Computed values

CaMnSi2O6 [C2]
functional: r2SCAN meta-GGA
density: 3.42 g/cm³
energy above competing phases: 34 meV/atom
cohesive energy: 6.08 eV/atom
measured: CaMnSi2O6 (johannsenite, C2/c): density 3.6 g/cm³

LuCu5S4 [P2_1/m, monoclinic]
functional: HSE06 hybrid DFT
calculated least direct gap: 1.09 eV

wurtzite-stannite Cu2MgSiS4
functional: DFT (PBE)
density: 3.35 g/cm³
energy above competing phases: -1 meV/atom
cohesive energy: 3.88 eV/atom
measured: density 3.392 g/cm³ (orthorhombic, from X-ray cell)

SmMnCoSiC [Cmc2_1, orthorhombic]
functional: r2SCAN meta-GGA
energy of formation: -0.48 eV/atom

Na3Rh4Si4 [I-43m, cubic]
functional: r2SCAN meta-GGA
net moment: 0.00 μB/atom

Rb2CuTaS4 [Fddd, orthorhombic]
functional: r2SCAN meta-GGA
net moment: 0.00 μB/atom

K2BaCoO4 [I-42m, tetragonal]
functional: r2SCAN+U
energy of formation: -1.68 eV/atom

Sr2FeSbO6 [I4/m, tetragonal]
functional: r2SCAN+U
largest atomic moment: 4.01 μB
magnetisation: 0.00 T
lead of parallel spins over the best other order: -44 meV per magnetic atom

KLaTcO4 [P4/nmm, tetragonal]
functional: r2SCAN meta-GGA
largest atomic moment: 1.30 μB
magnetisation: 0.00 T
lead of parallel spins over the best other order: -122 meV per magnetic atom

Li2ReO3 [R-3c, rhombohedral]
functional: r2SCAN+rVV10
net moment: 0.00 μB/atom

NiCo2Se2 [I4/mmm]
functional: r2SCAN meta-GGA
volume: 20.2 Å³/atom

Rb2TlFeF6 [Fm-3m]
functional: r2SCAN+U
net moment: 0.00 μB/atom

TlY2F7 [Cmmm, orthorhombic]
functional: r2SCAN0
calculated least direct gap: 7.90 eV
calculated band gap with spin-orbit coupling: 7.31 eV
density: 5.01 g/cm³
energy above competing phases: 34 meV/atom

VOBr [I4/m, tetragonal]
functional: DFT (PBE)
net moment: 0.67 μB/atom

Cs3CdBr5 [I4/mcm, tetragonal]
functional: r2SCAN+rVV10
energy of formation: -1.74 eV/atom

Ti9Be8Si4Te3 [P-62m]
functional: r2SCAN meta-GGA
net moment: 0.00 μB/atom

alpha-GaF3
functional: r2SCAN+rVV10
volume: 11.1 Å³/atom
measured: volume 11.77 Å³/atom (293 K, diffraction)

LiMn5Sn2 [P4/mmm, tetragonal]
functional: r2SCAN meta-GGA
volume: 16.9 Å³/atom

Zr2Pt3Si [R-3m]
functional: r2SCAN meta-GGA
volume: 16.7 Å³/atom

SmMgScO4 [Pnma, orthorhombic]
functional: r2SCAN meta-GGA
energy of formation: -3.50 eV/atom

TiNb3O6 [R-3, rhombohedral]
functional: DD-r2SCANH with spin-orbit coupling
calculated band gap: 1.33 eV

AlO(OH) [R3m, rhombohedral]
functional: optB86b-vdW
volume: 8.0 Å³/atom
measured: AlO(OH) (Pnma): volume 7.38 Å³/atom (diffraction)

TiMoGe [Pnma, orthorhombic]
functional: r2SCAN meta-GGA
bulk modulus: 185 GPa

CsRbAgF6 [Cm, monoclinic]
functional: r2SCAN meta-GGA
energy of formation: -2.02 eV/atom

Cs2Ca2BrCl5 [I4/mmm, tetragonal]
functional: G0W0 with spin-orbit coupling
calculated band gap: 7.94 eV

Co3S2 [R32, rhombohedral]
functional: r2SCAN meta-GGA
net moment: 0.00 μB/atom

MgSnN2 [P4_12_12, tetragonal]
functional: r2SCAN meta-GGA
density: 4.89 g/cm³
energy above competing phases: 38 meV/atom
cohesive energy: 4.10 eV/atom

NiMn2GeO6 [R3, rhombohedral]
functional: r2SCAN+U
net moment: 0.60 μB/atom

pyrochlore Lu2Sn2O7
functional: DD-RSH-CAM with spin-orbit coupling
calculated band gap: 5.70 eV

CeZrAs4 [P4mm]
functional: r2SCAN meta-GGA
net moment: 0.00 μB/atom

Hg2ScBr5 [C2/m, monoclinic]
functional: r2SCAN+D4
calculated band gap: 2.31 eV

Cs2Au2ICl5 [I4mm, tetragonal]
functional: r2SCAN+rVV10
volume: 31.6 Å³/atom